* MgBe₂Te₃ (space group Cc): mBJ theoretical E_g (direct) 3.115 eV
* cadmium telluride (space group R3m): hybrid DFT (HSE06) theoretical E_g (direct) 1.650 eV; vs experiment: CdTe (F-43m): band gap 1.49 eV (300 K)
* LaBiO₂Te (space group I4mm): sX-LDA theoretical E_g (direct) 1.674 eV
* Rh2O3(II)-type indium(III) oxide, uniaxial strain ∥ [010]: +1.5%, transverse dimensions constant: sX-LDA theoretical E_g (direct) 2.155 eV; vs experiment: unstrained In2O3 (cubic bixbyite, Ia-3): band gap 2.9 eV
* BaCu₂O₂ (space group I4₁/amd): MGGAC theoretical E_g (direct) 1.531 eV
* Ti₂Pt₂GeSi (space group R3m), -2% biaxial strain parallel to (0001): MGGAC theoretical E_g (direct) 1.532 eV
* Rb₂Li₂TeSe (space group Imma): DD-r²SCANH+SOC theoretical E_g (direct) 3.928 eV
* copper aluminum telluride (space group I4̄2d), external pressure of 1 GPa: DD-r²SCANH theoretical E_g (direct) 2.233 eV; vs experiment: CuAlTe2 (I-42d) at ambient pressure: band gap 2.06 eV
* scheelite-type SrMoO4 (space group I41/a), +4.5% biaxial strain in the (100) plane: DD-RSH-CAM theoretical E_g (direct) 7.102 eV
* Fr2KSbH2F4 (space group I4/mmm): DFT-PBEsol theoretical E_g (direct) 2.026 eV
* InGa₂BP₄ (space group R3m), using the InGa₂BAs₄ cell parameters: HISS theoretical E_g (direct) 1.058 eV
* CsCaLaI₆ (space group P312): r²SCAN+SOC theoretical E_g (direct) 3.369 eV
* NaCuGaBO₄ (space group I4̄): r²SCAN+D4 theoretical E_g (direct) 1.004 eV
* MgGeP2 (space group I-42d), +1.6% uniaxial strain along [001]: hybrid DFT (HSE06) theoretical E_g (direct) 2.245 eV; vs experiment: unstrained MgGeP2 (sphalerite, F-43m): band gap 2.0 eV
* magnesium carbonate (space group P321), uniaxial strain ε = -2% along [0001]: hybrid DFT (HSE06) theoretical E_g (direct) 7.152 eV
* Sr4Se2BrCl3 (space group Cm): evGW0@r²SCAN theoretical E_g (direct) 5.651 eV
* CdSe (space group Pmmn): M06-SX theoretical E_g (direct) 1.680 eV; vs experiment: CdSe (P63mc): band gap 1.7 eV (300 K)
* In3GaP4 (space group Pm): DFT (r2SCAN) theoretical E_g (direct) 1.068 eV; vs experiment: In0.75Ga0.25P (P63mc): band gap 1.6 eV (nanostructure, 10 K, photoluminescence assigned to band-to-band emission)
* K₂NaLiZn₂Te₄ (space group C222): hybrid DFT (HSE06) theoretical E_g (direct) 2.196 eV
* CoAsO₄ (space group C2/m), +2.4% biaxial strain parallel to (100): HISS theoretical E_g (direct) 5.157 eV
* inverse spinel cadmium orthostannate (space group Imma): hybrid DFT (HSE06) theoretical E_g (direct) 1.897 eV
* YTeH (space group C2/m): hybrid DFT (HSE06) theoretical E_g (direct) 1.156 eV
* Ga₃AlN₄ (space group P3m1), +1.2% biaxial strain parallel to (0001): hybrid DFT (HSE06) theoretical E_g (direct) 3.556 eV; vs experiment: Ga3AlN4 (alloy, P63mc): band gap 3.95 eV (film, 106 nm, 300 K, spectroscopic ellipsometry)
* Cs₂LiAlCl₆ (space group Fm3̄m), external pressure of 1 GPa: evGW0@r²SCAN theoretical E_g (direct) 7.222 eV
* LaCu₂BiO₂Se₂ (space group P4mm), +0.5% biaxial strain parallel to (100): DFT (r2SCAN) theoretical E_g (direct) 0.426 eV
* Mg₃Cd₂O₅ (space group C2/m), using the Mg₃Zn₂O₅ cell parameters: DFT (r2SCAN) theoretical E_g (direct) 3.100 eV
* BaMg₈As₆ (space group R3̄): DFT-PBEsol theoretical E_g (direct) 1.050 eV
* Ag₂TeI₆ (space group R3̄): DFT (LDA) theoretical E_g (direct) 1.428 eV
* Cs₃Au₂Br (space group Immm), external pressure of 3 GPa: DFT (r2SCAN) theoretical E_g (direct) 2.171 eV
* Cs₆Te₂SeS (space group P3), using the Fr₆Te₂SeS cell parameters: r²SCAN+SOC theoretical E_g (direct) 1.905 eV
* Au₂ZnSiSe₂Te₂ (space group C2): PBEsol+D3 theoretical E_g (direct) 1.321 eV
* cesium bismuth bromide perovskite, +1.5% biaxial strain parallel to (0001): hybrid DFT (HSE06) theoretical E_g (direct) 3.305 eV, strain energy per atom 0.856 meV atom⁻¹, half-trace of the in-plane stress tensor (compression negative) 0.211 GPa; vs experiment: unstrained Cs3Bi2Br9 (P-3m1): band gap 2.5 eV